Computed values

crystal  symmetry  case  theory  remark  result  experiment
Ga5BAs6  P1  Sb substituting for As (site 5 of 6), 1 in 24  r2SCAN  -  cell parameter a 3.914 angstrom; lattice parameter b 6.806 angstrom; lattice parameter c 10.36 angstrom; mean dopant–neighbour distance over the 4 closest atoms 2.539 angstrom; volume change per atom 0.900 %  -
Heusler MnCo2Si  Fm-3m  Ga substituting for Si, 1 in 8  r2SCAN  -  cell parameter a 5.595 angstrom; mean dopant–neighbour distance over the 8 closest atoms 2.468 angstrom; volume change per atom 0.513 %  -
MnPt5P  P4/mmm  -  r2SCAN  -  cell parameter a 3.909 angstrom; lattice parameter c 6.935 angstrom  a = 3.897, c = 6.932 Å (single crystal, 300 K, single-crystal XRD)
BaPt2As  I-42d  -  r2SCAN  -  cell parameter a 5.231 angstrom; lattice parameter c 16.17 angstrom; ρ_calc 9.045 g/cc; mean nearest-neighbour (NN) spacing 2.678 angstrom; min. internuclear distance 2.409 angstrom  -
TiGeO4  Cmmm  -  r2SCAN  -  cell parameter a 6.384 angstrom; lattice parameter b 6.420 angstrom; lattice parameter c 2.894 angstrom  -
ordered HfSe0.5Te1.5  P-3m1  -  r2SCAN+D3(BJ)  -  cell parameter a 7.816 angstrom; lattice parameter c 6.700 angstrom; ρ_calc 7.671 g/cc; mean nearest-neighbour (NN) spacing 2.793 angstrom; Se–neighbour distance averaged over the 3 closest atoms 2.683 angstrom  -
Hf3Rh3Ni2B  P-62m  -  r2SCAN  -  cell parameter a 6.912 angstrom; lattice parameter c 3.071 angstrom  -
Cd5Zn2STe6  P1  -  r2SCAN  -  cell parameter a 4.475 angstrom; lattice parameter b 7.725 angstrom; lattice parameter c 13.45 angstrom  -
Mg2Mo3O8  P63mc  Ga substituting for Mg (6-fold site), 1 in 4  r2SCAN  doubtful: this method may have relaxed the cell to another structure than the given one  cell parameter a 5.734 angstrom; lattice parameter c 10.12 angstrom; mean dopant–neighbour distance over the 6 closest atoms 1.983 angstrom; volume change per atom -2.761 %  -
Ni2AuAl5  P2  -  r2SCAN  -  cell parameter a 4.642 angstrom; lattice parameter b 5.292 angstrom; lattice parameter c 4.724 angstrom; ρ_calc 6.697 g/cc; mean nearest-neighbour (NN) spacing 2.573 angstrom; Au–neighbour distance averaged over the 12 closest atoms 2.707 angstrom  -
A15 triniobium tin  Pm-3n  Sb replacing Sn (SbSn), 1 in 8  r2SCAN  -  cell parameter a 5.299 angstrom; mean dopant–neighbour distance over the 12 closest atoms 2.951 angstrom; volume change per atom -0.165 %  -
MgNi2Si2  I4/mmm  -  r2SCAN  -  cell parameter a 3.811 angstrom; lattice parameter c 9.525 angstrom; ρ_calc 4.749 g/cc; mean nearest-neighbour (NN) spacing 2.397 angstrom; min. internuclear distance 2.263 angstrom  -
ScPd2Cu  I4/mmm  -  r2SCAN  -  cell parameter a 4.069 angstrom; lattice parameter c 7.326 angstrom; ρ_calc 8.801 g/cc; mean nearest-neighbour (NN) spacing 2.737 angstrom; min. internuclear distance 2.737 angstrom  -
stannite Cu2HgSnTe4  -  Mn replacing Hg (MnHg), 1 in 4  r2SCAN  -  cell parameter a 6.269 angstrom; lattice parameter c 12.27 angstrom; mean dopant–neighbour distance over the 4 closest atoms 2.745 angstrom; volume change per atom -0.957 %  -
Co6Ni3Cu  Amm2  -  r2SCAN  -  cell parameter a 4.032 angstrom; lattice parameter b 12.32 angstrom; lattice parameter c 4.318 angstrom  -
MgHg3Zn2S6  Cm  Sb replacing Zn (SbZn) (site 1 of 2), 1 in 6  r2SCAN  -  cell parameter a 15.00 angstrom; lattice parameter b 4.131 angstrom; lattice parameter c 9.506 angstrom; mean dopant–neighbour distance over the 4 closest atoms 2.665 angstrom; volume change per atom 2.490 %  -
HfVO4  C2/m  Al replacing vanadium (Al_V), 1 in 6  HSE06  -  cell parameter a 12.59 angstrom; lattice parameter b 3.843 angstrom; lattice parameter c 6.657 angstrom; average distance from the dopant atom to the nearest neighboring atom 1.760 angstrom; volume change per atom -0.856 %  -
Mg6InAl  P4/mmm  -  r2SCAN  -  cell parameter a 4.411 angstrom; lattice parameter c 8.833 angstrom  -
Cu2HgSnSe2Te2  C2  Bi replacing Se (BiSe), 1 in 8  r2SCAN  -  cell parameter a 13.48 angstrom; lattice parameter b 6.077 angstrom; lattice parameter c 6.057 angstrom; mean dopant–neighbour distance over the 4 closest atoms 2.731 angstrom; volume change per atom 1.611 %  -
Ag4Zn2Al  Cmmm  Sn replacing Al (SnAl), 1 in 4  r2SCAN  -  cell parameter a 6.972 angstrom; lattice parameter b 8.300 angstrom; lattice parameter c 4.190 angstrom; mean dopant–neighbour distance over the 12 closest atoms 2.889 angstrom; volume change per atom 2.136 %  -
tungsten monohydride  P-3m1  Ta replacing W (TaW), 1 in 18  r2SCAN  -  cell parameter a 2.928 angstrom; lattice parameter c 4.763 angstrom; mean dopant–neighbour distance over the 6 closest atoms 2.093 angstrom; volume change per atom 0.685 %  -
LaBiO4  P21/c  Hf replacing Bi (HfBi), 1 in 4  r2SCAN  -  cell parameter a 7.897 angstrom; lattice parameter b 5.679 angstrom; lattice parameter c 7.979 angstrom; mean dopant–neighbour distance over the 6 closest atoms 2.090 angstrom; volume change per atom -1.275 %  -
Y2Sc5N7  C2/m  -  HSE06  -  cell parameter a 10.31 angstrom; lattice parameter b 4.630 angstrom; lattice parameter c 7.272 angstrom; ρ_calc 4.836 g/cc; mean nearest-neighbour (NN) spacing 2.235 angstrom; conventional unit cell angle β 98.04 deg  -
ordered W0.5Mo0.5Pt  Pm  -  r2SCAN  -  cell parameter a 5.600 angstrom; lattice parameter b 4.482 angstrom; lattice parameter c 5.600 angstrom  -